CsPbO<sub>6</sub>I (P312), at 20 GPa by PBEsol (remark: without LO-TO splitting) -> highest zone-center phonon 722 cm-1
NaNbS2 (P-6m2) by PBEsol+DMFT -> largest lasting moment of a d shell in the paramagnet 0.000 μB, largest instantaneous moment of a d shell 1.657 μB
YTiCu (P4/nmm) by PBEsol (remark: without LO-TO splitting) -> highest zone-center phonon 256 cm-1
MgRuSn (Pmmm), on the lattice of MgRuGa by PBEsol -> density of states within about 0.2 eV of the Fermi level 0.394 states/eV per atom, mean Fermi velocity 7.482 10⁵ m/s
GaBP2 (P-4m2), +1% uniaxial strain along [001], other dimensions held by WC -> energy relative to the unstrained cell 1.084 meV/atom, uniaxial stress, positive in tension 2.270 GPa
Fe<sub>3</sub>PbSb<sub>2</sub> (P-6m2) by MACE-MPA-0 (machine-learned potential) -> shear modulus (Hill average) 32.26 GPa, Young's modulus (Hill average) 84.01 GPa, elastic constant C11 141.7 GPa, elastic constant C12 71.75 GPa, elastic constant C13 34.64 GPa, elastic constant C33 96.36 GPa
AlB<sub>4</sub>N<sub>5</sub> (I-4m2), at 7.5 GPa by r2SCAN -> lowest optical phonon at the zone centre (negative if imaginary) 256.5 cm⁻¹, mean lattice thermal conductivity at 300 K 273.4 W/(m K), lattice thermal conductivity across the c axis at 300 K 333.8 W/(m K), mean lattice thermal conductivity at 300 K with a single isotope of each element 321.1 W/(m K)
CdZn4Te5 (R3m) by TPSS -> hole mass (harmonic mean over directions) 0.278 m_e
Ba2V2O7 (C2/m) by PET-MAD-S 1.6+D3(BJ) (machine-learned potential) (remark: without LO-TO splitting) -> highest zone-center phonon 898 cm-1
CuAgGa2Br8 (C2) by HSE06 -> electron effective mass 0.45 m_e
CuCdAs (P6<sub>3</sub>mc) by LDA -> density of states within about 0.2 eV of the Fermi level 0.152 states/eV per atom
Ca<sub>3</sub>ZnV<sub>2</sub>O<sub>8</sub> (R-3m) by r2SCAN (remark: doubtful: the cell and its end members may not have kept one structure) -> energy of mixing from Ca2VO4 and Zn2VO4 in the Fd-3m structure 20.19 meV/atom
SrAg2GeSi (Fmm2) by HSE12s -> calculated band gap 0.00 eV
CaAl<sub>2</sub>O<sub>4</sub> (P2<sub>1</sub>/m), +1.6% biaxial strain in the (001) plane by SevenNet-0 (machine-learned potential) -> volume 10.9 Å³/atom [measured: unstrained CaAl2O4 (P21/c): volume 12.76 Å³/atom (diffraction)]
AgZn<sub>2</sub>AlO<sub>4</sub> (I-42m) by SevenNet-0 (machine-learned potential) -> volume 12.7 Å³/atom
MgZnS<sub>2</sub> (P3m1), at 2 GPa by HSE06 -> calculated smallest direct gap 3.679 eV
SiBiSe<sub>3</sub> (P-31m) by PET-OMAD-S+D3(BJ) (machine-learned potential) -> bulk modulus 34 GPa
Ni<sub>3</sub>AgAu<sub>2</sub>In<sub>6</sub> (R-3), +4.5% biaxial strain in the (0001) plane by r²SCAN+SOC -> volume 20.9 Å³/atom
YAgAl (P-62m), on the lattice of YCuAl by HSE06 -> density of states within about 0.2 eV of the Fermi level 0.325 states/eV per atom
coesite (SiO<sub>2</sub>), -1.2% biaxial strain in the (100) plane by DD-r²SCANH -> calculated smallest direct gap 10.59 eV [measured: unstrained SiO2 (P42/mnm): optical gap 8.75 eV (single crystal, 290 K, optical absorption threshold)]
Ga<sub>3</sub>NAs<sub>2</sub> (I-4m2), +1.5% biaxial strain in the (001) plane by r²SCAN0 -> calculated smallest direct gap 1.194 eV
RbCrSe<sub>2</sub> (I-4m2) by PBEsol+SOC -> density of states within about 0.2 eV of the Fermi level 0.488 states/eV per atom, largest spin moment on one atom 2.927 μB, largest orbital moment on one atom, in size 0.004 μB
antiperovskite Sc<sub>3</sub>InN (Pm-3m) by OFR2 -> volume 17.4 Å³/atom [measured: volume 17.60 Å³/atom (diffraction)]
GaPbIO<sub>6</sub> (P312) by r2SCAN -> lattice constant a 5.154 Å, lattice constant c 5.437 Å, density 6.637 g/cm³, mean distance to the nearest neighbour 1.975 Å, shortest distance from Ga to its first shell of neighbours 1.985 Å, longest distance from Ga to its first shell of neighbours 1.985 Å
Ca<sub>2</sub>NBr (R3m) by RS-DDH -> calculated band gap 3.91 eV
BaSr<sub>2</sub>CaTe<sub>4</sub> (P2/m), +1% biaxial strain in the (100) plane by r2SCAN -> static dielectric constant 12.2
Rb5AuO2Te (P4/mmm) by r2SCAN -> formation energy -1.19 eV/atom
LaRh3Al2 (P6/mmm) by r²SCAN+SOC -> formation energy -0.96 eV/atom
SrFe<sub>2</sub>PAs (I4mm) by LAK -> density of states within about 0.2 eV of the Fermi level 0.543 states/eV per atom
NiAu2Si (I4/mmm) by MACE-MPA-0 (machine-learned potential) (remark: without LO-TO splitting) -> highest zone-center phonon 181 cm-1
cubic BN, +2.4% biaxial strain in the (110) plane by GFN1-xTB (tight binding) -> energy relative to the unstrained cell 20.24 meV/atom, mean in-plane stress, positive in tension 21.99 GPa
VRh<sub>3</sub> (P6<sub>3</sub>/mmc) by r²SCAN+SOC -> volume 13.4 Å³/atom [measured: VRh3 (Pm-3m): volume 13.55 Å³/atom (diffraction)]